According to r²SCAN+U+rVV10, Cu2NiTeO6 [Ibca] has a maximum on-site magnetic moment of 1.69 Bohr magnetons, a saturation magnetization of 0.00 T and an energy advantage of parallel spin alignment over the best alternative arrangement of -10 meV per magnetic atom.
According to r²SCAN, TbCr4Al8 [I4/mmm, tetragonal] (remark: 4f moments left out) has a maximum on-site magnetic moment of 2.90 Bohr magnetons, a saturation magnetization of 0.00 T, a magnitude of the spin polarization at the Fermi level of 0.00 % and an energy advantage of parallel spin alignment over the best alternative arrangement of -407 meV per magnetic atom.
According to r²SCAN, ErFe2Co3 [Cmmm, orthorhombic] (remark: 4f moments left out) has a maximum on-site magnetic moment of 2.89 Bohr magnetons, a saturation magnetization of 1.38 T, a magnitude of the spin polarization at the Fermi level of 47 % and an energy advantage of parallel spin alignment over the best alternative arrangement of 136 meV per magnetic atom.
According to r²SCAN, YCrN2 [Pnma, orthorhombic] has a maximum on-site magnetic moment of 2.10 Bohr magnetons, a saturation magnetization of 0.00 T, a magnitude of the spin polarization at the Fermi level of 0.00 % and an energy advantage of parallel spin alignment over the best alternative arrangement of -141 meV per magnetic atom.
At the r²SCAN level, ErFeIr [Imma, orthorhombic] (remark: 4f moments left out) shows a maximum on-site magnetic moment of 2.87 Bohr magnetons, a saturation magnetization of 0.62 T, a magnitude of the spin polarization at the Fermi level of 33 % and an energy advantage of parallel spin alignment over the best alternative arrangement of 9 meV per magnetic atom.
At the r²SCAN+rVV10 level, YVO3 [Pnma] (remark: the magnetic order is undecided) shows a maximum on-site magnetic moment of 1.50 Bohr magnetons. Experimentally, it has an ordered moment of 1.72 μB (low-temperature perovskite phase (below 75 K), single crystal, for V, neutron diffraction magnetic refinement).
According to r²SCAN, Zr2Fe3Si [P63/mmc, hexagonal] has a maximum on-site magnetic moment of 2.23 Bohr magnetons, a saturation magnetization of 0.59 T, a magnitude of the spin polarization at the Fermi level of 31 % and an energy advantage of parallel spin alignment over the best alternative arrangement of 9 meV per magnetic atom.
At the r²SCAN+rVV10 level, Cu3Hf3S8 [R-3m, rhombohedral] shows a maximum on-site magnetic moment of 0.24 Bohr magnetons, a saturation magnetization of 0.00 T, a magnitude of the spin polarization at the Fermi level of 0.00 % and an energy advantage of parallel spin alignment over the best alternative arrangement of -5 meV per magnetic atom.
According to r²SCAN, AgSnF6 [P-1, triclinic] has a maximum on-site magnetic moment of 0.62 Bohr magnetons, a saturation magnetization of 0.00 T and an energy advantage of parallel spin alignment over the best alternative arrangement of -2 meV per magnetic atom.
According to r²SCAN, MnPd4 [I4/m, tetragonal] has a maximum on-site magnetic moment of 4.21 Bohr magnetons, a saturation magnetization of 0.00 T, a magnitude of the spin polarization at the Fermi level of 0.00 % and an energy advantage of parallel spin alignment over the best alternative arrangement of -38 meV per magnetic atom.
According to r²SCAN+rVV10, calcium-ferrite-type CaV2O4 has a maximum on-site magnetic moment of 1.44 Bohr magnetons, a saturation magnetization of 0.00 T and an energy advantage of parallel spin alignment over the best alternative arrangement of -31 meV per magnetic atom. Experiment gives it an ordered moment of 1.06 μB (CaFe2O4 type, powder, for V, 4.2 K, neutron diffraction).
According to r²SCAN, MnSn [P6/mmm, hexagonal] has a maximum on-site magnetic moment of 3.54 Bohr magnetons, a saturation magnetization of 0.00 T, a magnitude of the spin polarization at the Fermi level of 0.00 % and an energy advantage of parallel spin alignment over the best alternative arrangement of -45 meV per magnetic atom.
At the r²SCAN+U+rVV10 level, Sr2FeO3Br [P4/nmm] shows a maximum on-site magnetic moment of 3.76 Bohr magnetons, a saturation magnetization of 0.00 T and an energy advantage of parallel spin alignment over the best alternative arrangement of -186 meV per magnetic atom.
At the r²SCAN level, Co2Ga [Cmcm, orthorhombic] shows a maximum on-site magnetic moment of 1.73 Bohr magnetons, a saturation magnetization of 0.98 T, a magnitude of the spin polarization at the Fermi level of 44 % and an energy advantage of parallel spin alignment over the best alternative arrangement of 8 meV per magnetic atom.
According to r²SCAN, ScFeGe [P-62m, hexagonal] has a maximum on-site magnetic moment of 2.79 Bohr magnetons, a saturation magnetization of 0.00 T, a magnitude of the spin polarization at the Fermi level of 0.00 % and an energy advantage of parallel spin alignment over the best alternative arrangement of -8.9 meV per magnetic atom. When it is measured, the ordered moment is 0.53 μB (hexagonal Fe2P-type, single crystal, for Fe, 4 K, single-crystal neutron diffraction).
At the r²SCAN level, Tl2VF6 [I4/mmm, tetragonal] (remark: the magnetic order is undecided) shows a maximum on-site magnetic moment of 0.76 Bohr magnetons and a saturation magnetization of 0.08 T.
According to r²SCAN, Fe5Co2 [R-3m, rhombohedral] has a maximum on-site magnetic moment of 3.00 Bohr magnetons, a saturation magnetization of 2.50 T, a magnitude of the spin polarization at the Fermi level of 6 % and an energy advantage of parallel spin alignment over the best alternative arrangement of 200 meV per magnetic atom.
According to r²SCAN, Mn2FeGe3 [Cmmm, orthorhombic] has a maximum on-site magnetic moment of 2.44 Bohr magnetons, a saturation magnetization of 0.81 T, a magnitude of the spin polarization at the Fermi level of 6 % and an energy advantage of parallel spin alignment over the best alternative arrangement of 7.6 meV per magnetic atom.
At the r²SCAN level, MnOs [Pmma] shows a maximum on-site magnetic moment of 3.20 Bohr magnetons, a saturation magnetization of 0.00 T, a magnitude of the spin polarization at the Fermi level of 0.00 % and an energy advantage of parallel spin alignment over the best alternative arrangement of -15 meV per magnetic atom.
According to r²SCAN, FePd6Au [P4/mmm] has a maximum on-site magnetic moment of 3.56 Bohr magnetons, a saturation magnetization of 0.52 T, a magnitude of the spin polarization at the Fermi level of 58 % and an energy advantage of parallel spin alignment over the best alternative arrangement of 25 meV per magnetic atom.
According to r²SCAN+U, LaMoO3 [Pnma, orthorhombic] has a maximum on-site magnetic moment of 1.67 Bohr magnetons, a saturation magnetization of 0.00 T and an energy advantage of parallel spin alignment over the best alternative arrangement of -89.4 meV per magnetic atom.
According to r²SCAN, SrFe2Ge2 [C2/m, monoclinic] has a maximum on-site magnetic moment of 2.77 Bohr magnetons, a saturation magnetization of 0.00 T, a magnitude of the spin polarization at the Fermi level of 0.00 % and an energy advantage of parallel spin alignment over the best alternative arrangement of -56.3 meV per magnetic atom.
According to r²SCAN+U, HfV2O6 [C2/m, monoclinic] has a maximum on-site magnetic moment of 0.73 Bohr magnetons, a saturation magnetization of 0.00 T and an energy advantage of parallel spin alignment over the best alternative arrangement of -0.7 meV per magnetic atom.
At the r²SCAN level, FeCo3Ni3 [I4mm] shows a maximum on-site magnetic moment of 2.94 Bohr magnetons, a saturation magnetization of 1.61 T, a magnitude of the spin polarization at the Fermi level of 63 % and an energy advantage of parallel spin alignment over the best alternative arrangement of 20 meV per magnetic atom.
At the r²SCAN level, Co3Zn2Ge2 [R-3m, rhombohedral] (remark: the magnetic order is undecided) shows a maximum on-site magnetic moment of 0.48 Bohr magnetons, a saturation magnetization of 0.07 T, a magnitude of the spin polarization at the Fermi level of 16 % and an energy advantage of parallel spin alignment over the best alternative arrangement of -2 meV per magnetic atom.
According to r²SCAN+U, orthorhombic perovskite terbium orthoferrite (remark: 4f moments left out) has a maximum on-site magnetic moment of 3.93 Bohr magnetons, a saturation magnetization of 0.00 T and an energy advantage of parallel spin alignment over the best alternative arrangement of -210 meV per magnetic atom. In the lab, it shows an ordered moment of 8.6 μB (for Tb, 1.5 K) and a saturation magnetisation of 0.0137 T (orthoferrite, weak net moment).
According to r²SCAN, Y3Pd [Pnma, orthorhombic] has a maximum on-site magnetic moment of 0.07 Bohr magnetons, a saturation magnetization of 0.07 T and a magnitude of the spin polarization at the Fermi level of 7 %.
According to r²SCAN+U, Rb2LiFeF6 [Fm-3m, cubic] has a maximum on-site magnetic moment of 4.10 Bohr magnetons, a saturation magnetization of 0.00 T and an energy advantage of parallel spin alignment over the best alternative arrangement of -1 meV per magnetic atom.
At the r²SCAN+U level, CsCrV2O7 [P2/c, monoclinic] (remark: the magnetic order is undecided) shows a maximum on-site magnetic moment of 2.37 Bohr magnetons, a saturation magnetization of 0.24 T and an energy advantage of parallel spin alignment over the best alternative arrangement of 0.0 meV per magnetic atom.
According to r²SCAN, Zr4Cr4Si7 [I4/mmm, tetragonal] has a maximum on-site magnetic moment of 2.01 Bohr magnetons, a saturation magnetization of 0.00 T, a magnitude of the spin polarization at the Fermi level of 0.00 % and an energy advantage of parallel spin alignment over the best alternative arrangement of -121 meV per magnetic atom.
At the r²SCAN level, GdNi3Al9 [R32, rhombohedral] shows a maximum on-site magnetic moment of 7.12 Bohr magnetons, a saturation magnetization of 0.00 T, a magnitude of the spin polarization at the Fermi level of 0.00 % and an energy advantage of parallel spin alignment over the best alternative arrangement of -12 meV per magnetic atom.
According to r²SCAN, strontium nickelate [Pm-3m, cubic] has a maximum on-site magnetic moment of 0.82 Bohr magnetons, a saturation magnetization of 0.25 T, a magnitude of the spin polarization at the Fermi level of 76 % and an energy advantage of parallel spin alignment over the best alternative arrangement of 38 meV per magnetic atom.